Within PBEsol, o-HfO2 (space group Pca2_1) (under biaxial strain of +2.4% in the (010) plane, other dimensions fixed) is found to have an ε(0) of 26. Experimentally, HfO2 (orthorhombic ferroelectric, Pca21) has a static permittivity of 30 (approximate value, polycrystalline film).
Within PBEsol, InAl5As6 (space group P3m1) (applied [1-100]–[11-20] shear of +3.6%) (remark: doubtful) is found to have an ε(0) of 13.
CuPt-ordered InAlP2 (space group R3m) (-4.5% biaxial strain in the (0001) plane, other dimensions held) was studied in PBE, where its ε(0) equals 11.
Within PBEsol, MgZnO2 (space group P3m1) ((11-20)-plane biaxial strain: +3%) is found to have an ε(0) of 8.
LiC (space group Immm) was studied in PBEsol, where its ε(0) equals 6.
Within PBEsol, Cs2AgSbF6 (space group Fm-3m) is found to have an ε(0) of 13.
Within BLYP, w-AlN is found to have an ε(0) of 9. Measurements on AlN (P63mc) find a static permittivity of 8.7 (at 10 GHz).
Within PBE+D3(BJ), MgCl2 (space group P-4m2) is found to have an ε(0) of 5.
HfZrO4 (space group P-4m2) ((001)-plane biaxial strain: -0.8%) was studied in PBEsol, where its ε(0) equals 45. As measured, Hf0.5Zr0.5O2 (alloy, mixed orthorhombic/tetragonal) has a static permittivity of 36 (298 K, 10 nm ALD film, oxygen-rich (10 s ozone dose), 1 kHz, zero bias, small-signal capacitance).
Within PBEsol, AlAs (space group F-43m) (cell parameters taken from AlP) is found to have an ε(0) of 11. As measured, unstrained AlAs (zincblende, F-43m) has a static permittivity of 10.1 (298 K).
Ga2AlAs3 (space group P3m1) was studied in PBEsol (remark: doubtful), where its ε(0) equals 15.
Within PBEsol, Ge3Si3N8 (space group C2) (+1.6% strain applied along the [001] axis) is found to have an ε(0) of 11.
alpha-cristobalite SiO2 (space group P41212) (+1.2% uniaxial strain along [100]) was studied in PBEsol, where its ε(0) equals 4. In the lab, unstrained SiO2 (cristobalite, P41212) shows a static permittivity of 3.81 (ceramic, microwave frequency).
Within PBEsol, Cu2InAlO4 (space group P-3m1) (remark: doubtful) is found to have an ε(0) of 10.
α-Ga2O3 (space group R-3c) ((0001)-plane biaxial strain: -2.4%) was studied in r²SCAN, where its ε(0) equals 13. As measured, Ga2O3 (alpha, corundum, R-3c) has a static permittivity of 12.14 (film, in the basal plane, 300 K, infrared ellipsometry with LST relation).
ScGaAl2O6 (space group R3) was studied in PBE, where its ε(0) equals 15.
LiInO2 (space group I41/amd) (+1.2% biaxial strain in the (001) plane) was studied in PBEsol, where its ε(0) equals 24.
Al2PAs (space group R3m) ((0001)-plane biaxial strain: +1%) was studied in PBEsol, where its ε(0) equals 11.
rock-salt BaO was studied in LDA (remark: doubtful), where its ε(0) equals 59. In experiments on BaO (Fm-3m), the static permittivity is 34 (at 248 and 333 K, 600 MHz).
hexagonal GaN ((0001)-plane biaxial strain: +1.5%) was studied in PBEsol, where its ε(0) equals 11. As measured, unstrained GaN (hexagonal, P63mc) has a static permittivity of 9 (298 K).